Simulation summary

| compound | space group | case | observed | theory | remark | highest-frequency Γ mode without LO–TO splitting [cm-1] |
|---|---|---|---|---|---|---|
| cubic WO3 | - | under uniaxial strain of -4.5% in the [001] direction | - | DFT (PBE) | without LO-TO splitting | 751 |
| WC-type VC | - | biaxially strained by -2% in the (0001) plane | - | MACE-MPA-0 (machine-learned potential) | without LO-TO splitting | 512 |
| tetragonal CuSe | P4/nmm | - | CuSe (hexagonal CuSe, P63/mmc): highest zone-centre phonon 262 cm⁻¹ (powder, micro-Raman spectroscopy) | PBE+D3(BJ) | without LO-TO splitting | 239 |
| CuCdSn2O6 | R3 | - | - | MACE-MPA-0 (machine-learned potential) | without LO-TO splitting | 552 |
| tetragonal Pb3Zr2S7 | I4/mmm | - | - | PET-OMat-S (machine-learned potential) | without LO-TO splitting | 364 |
| orthorhombic SiGe | Pmna | +3% shear deformation between [100] and [010] | Si0.5Ge0.5 (diamond-type random alloy, Fd-3m): highest zone-centre phonon 490 cm⁻¹ (film, 300 K, Raman scattering) | PW91 | without LO-TO splitting | 476 |
| tetragonal PbHfO3 | P4mm | - | - | PET-OMAD-S (machine-learned potential) | without LO-TO splitting | 543 |
| 2H-GaP | - | - | GaP (F-43m): highest zone-centre phonon 364.8 cm⁻¹ (far-infrared ellipsometry) | GFN1-xTB (tight binding) | without LO-TO splitting | 314 |
| trigonal Zr4SeTe7 | P3m1 | - | - | rVV10 | without LO-TO splitting | 214 |
| cubic PbSiO3 | Pm-3m | - | - | PET-OMAD-S (machine-learned potential) | without LO-TO splitting | 538 |
| rhombohedral PtGe4Se3Te2 | R3m | - | - | PET-OMAD-S (machine-learned potential) | without LO-TO splitting | 213 |
| LiCaSb | P4/nmm | +3% biaxial strain in the (001) plane | - | WC | without LO-TO splitting | 389 |